- Ni3Sn2Sb (space group P4/mmm): DFT (PBEsol) average volume per atom 16.1 A^3/atom
- Cr3Si-type Nb3Sb: DFT (PBEsol) average volume per atom 17.9 A^3/atom; vs lab value: volume 18.19 Å³/atom (diffraction)
- Y2Ru3RhB4C2 (space group C222): DFT (PBEsol) average volume per atom 12.1 A^3/atom
- rhombohedral Si7C5Ge2 (space group R3m): r2SCAN+rVV10 average volume per atom 13.2 A^3/atom
- cubic Sc3InO (space group Pm-3m): LAK average volume per atom 18.3 A^3/atom
- C28H26N4S4 (space group P-1), at 3 GPa: r2SCAN+D3(BJ) average volume per atom 8.7 A^3/atom; vs lab value: C28H26N4S4 (P-1) at ambient pressure: volume 10.55 Å³/atom (133 K, diffraction)
- tetragonal V8N (space group P4_2/mnm): PET-OMat-S (machine-learned potential) average volume per atom 12.6 A^3/atom
- ZrNbSi2Bi2 (space group P4mm), +2.4% uniaxial strain along [001]: DFT (PBEsol) average volume per atom 20.2 A^3/atom
- Ti6Pb2O (space group P-3m1): DFT (PBEsol) average volume per atom 16.1 A^3/atom
- trigonal In3Ga2BN6 (space group P3m1): PET-OMAD-S (machine-learned potential) average volume per atom 12.5 A^3/atom
- monoclinic In4S2Se3Te (space group Pm), at 3 GPa: rev-vdW-DF2 average volume per atom 24.6 A^3/atom
- tetragonal PuOs2Sn2 (space group I4/mmm): hybrid DFT (HSE06) (remark: doubtful: it relaxed to a cell whose proportions differ from the given one's by over 8%) average volume per atom 21.6 A^3/atom